Simulation summary

compound; symmetry; experiment; theory; logarithmic volume derivative of the magnetic moment; bulk modulus [GPa]
cubic AlTi3; #223; AlTi3 (P63/mmc): bulk modulus = 113 GPa; r2SCAN; 2.67; 110
monoclinic C2Nb4NiS4; #10; -; r2SCAN; 0.89; 134
monoclinic CoTaTe2; #14; -; r²SCAN+rVV10; 1.42; 32.8
Hf5Fe4Ir; P4/mmm; -; r2SCAN; 2.77; 168
tetragonal MnNbRu2; #123; -; r2SCAN; 0.53; 228
orthorhombic MnWZr; #74; -; r2SCAN; 2.03; 167
rhombohedral Cr9Mn3S16; #160; -; r2SCAN; 0.30; 89.4
FeRh3Ga2; P-3m1; -; r2SCAN; 0.35; 215